Computed values

calcium magnesium molybdenum oxide (Ca$_2$MgMoO$_6$) (P-1) | r2SCAN | bulk modulus 124 GPa
chalcopyrite MgSnP$_2$ (211) | r²SCAN+rVV10 | surface energy 0.99 J/m²
NaNb3N4 (P-3m1) | r2SCAN | magnetic moment 0.00 μB per atom
TaAg6Al2 (I4/mmm), (001) surface | r2SCAN | surface energy 0.92 J/m²
ordered Ta$_{1.5}$Nb$_{0.5}$Ni (113) (Cmmm), spin-restricted | r2SCAN | work function 4.41 eV
RuTeS (P2$_1$/c), neutral $\mathrm{Va_{Te}}$ | r²SCAN+rVV10 | change of the net moment by a vacancy 0.00 μB
hafnium titanium carbide (Hf$_3$Ti$_2$C) (P6$_3$/mmc) | PBEsol | magnetic moment 0.00 μB per atom
YSnSb$_4$Te$_4$ (R-3m) | r2SCAN | formation energy -0.48 eV per atom
MgPdTeO$_6$ (P-31c) | r2SCAN | electronic permittivity by r2SCAN 5.04
ordered RbTe$_{0.5}$Se$_{1.5}$ (P2$_1$3) | r²SCAN+rVV10 | formation energy -0.80 eV per atom
Sr$_3$MgCdAs$_2$Se$_2$ (P2/m), neutral $\mathrm{Va_{Se}}$ | r²SCAN+rVV10 | change of the net moment by a vacancy 0.00 μB
MgTaCoZn (F-43m) | r2SCAN | density 9.74 g/cm³ | energy above competing phases 300 meV/atom | cohesive energy 3.83 eV/atom
Co-Ta-Al compound Co$_2$TaAl (Fm-3m) | r²SCAN, from the Fermi surface | mean plasma frequency 3.23 eV
MgSnO2(OH)2 (P42/m) | r2SCAN | volume 11.2 Å³ per atom
CdZn2BeS4 (I-42m) | r²SCAN+rVV10 | shear modulus 35 GPa | Young's modulus 91 GPa
ScAl3C3 (Pnma) | SCAN | density 3.34 g/cm³
ordered ZrGe$_{0.75}$Si$_{1.25}$ (Amm2) | r2SCAN | formation energy -0.65 eV per atom
scandium aluminum nitride (Sc$_4$AlN$_3$) (Pmmn), (109) facet | r2SCAN | work function 3.02 eV
PbSe$_2$O$_5$ (P2$_1$/c) | HSE06 | calculated band gap 4.41 eV
TiO(NO3)2 (Cmc21), (210) surface | r²SCAN+U+rVV10 | surface energy 0.17 J/m²
Bi$_2$ZrO$_4$Se (P4/mmm) | DD-r²SCANH with spin-orbit coupling | calculated band gap 1.21 eV
Sc-W-Al compound Sc$_2$WAl$_3$ (Cmcm), (111) facet | r2SCAN | work function 3.52 eV
ZnGa2SnN4 (Pc), (110) surface | r2SCAN (remark: may be polar) | surface energy 1.70 J/m²
VTc2As (Fm-3m), (221) surface | r²SCAN+rVV10 | work function 4.43 eV
cesium yttrium oxide (CsYO$_2$) (P6$_3$/mmc) | HSE06 | formation energy -2.70 eV per atom
theta-Al$_2$O$_3$ (100) (C2/m) | r2SCAN | surface energy 0.81 J/m²; vs experimental value: Al2O3 (phase not stated): mean surface energy = 0.905 J/m² (face)
Th-Co compound ThCo (R-3m) | r²SCAN+rVV10 | volume 22.5 Å³ per atom; vs experimental value: ThCo (Cmcm): volume = 21.16 Å³/atom (diffraction)
Ti$_2$BO (001) (Pmmm) | r2SCAN | surface energy 0.99 J/m²
yttrium bismuth oxide (YBiO$_4$) (Cmmm) | r²SCAN+rVV10 | density 7.02 g/cm³ | cohesive energy 5.26 eV/atom
strontium germanide (SrGe$_3$) (R-3m) | r²SCAN+rVV10 | bulk modulus 57 GPa
ordered InSb$_{0.5}$P$_{0.5}$ (I-42d) | r²SCAN+rVV10 | shear modulus 28 GPa | Young's modulus 71 GPa
Hf-Ru-In compound HfRu$_2$In$_2$ (I4/mmm) | r2SCAN | density 11.45 g/cm³ | energy above competing phases 116 meV/atom | cohesive energy 5.12 eV/atom | states at Fermi level 0.04 per eV per atom